{"compound": "InPS4", "space_group": "I-4, #82", "system": "at a pressure of 1 GPa", "method": "HSE06@PBE", "calculated smallest valence-to-conduction band gap at the same k-point [eV]": 3.469, "experiment": "InPS4 (I-4) at ambient pressure: band gap = 3.44 eV"}
{"compound": "Ga2NbSbO8", "space_group": "Cm, #8", "system": "at the lattice parameters of Al2NbSbO8", "method": "PBE0", "calculated smallest valence-to-conduction band gap at the same k-point [eV]": 5.931}
{"compound": "MnS (manganous sulfide)", "space_group": "P6_3/mmc, #194", "system": "-2.4% [11-20] uniaxial strain, lateral dimensions fixed", "method": "SCAN", "calculated smallest valence-to-conduction band gap at the same k-point [eV]": 0.891}
{"compound": "clinocervantite (antimony dioxide)", "system": "+1.6% [001] uniaxial strain", "method": "AM05", "calculated smallest valence-to-conduction band gap at the same k-point [eV]": 2.310, "experiment": "unstrained SbO2 (Pna21): band gap = 3.26 eV (powder, UV-vis absorption at room temperature)"}
{"compound": "HgZn2S2Se", "space_group": "Imm2, #44", "method": "HSE06@PBE", "calculated smallest valence-to-conduction band gap at the same k-point [eV]": 1.536}
{"compound": "Sn2GeSi5", "space_group": "Pm", "method": "optB86b-vdW", "calculated smallest valence-to-conduction band gap at the same k-point [eV]": 0.400}
{"compound": "Pb2HfSnO6", "space_group": "P4/mmm, #123", "method": "HSE", "calculated smallest valence-to-conduction band gap at the same k-point [eV]": 3.631}
{"compound": "Ruddlesden-Popper distrontium stannate", "space_group": "I4/mmm, #139", "system": "biaxial ε∥ = +1%, (001) plane", "method": "HSE06@PBE", "calculated smallest valence-to-conduction band gap at the same k-point [eV]": 4.753, "experiment": "unstrained Sr2SnO4 (Cmce): optical gap = 4.6 eV (roughly, at an unstated temperature, by optical absorption)"}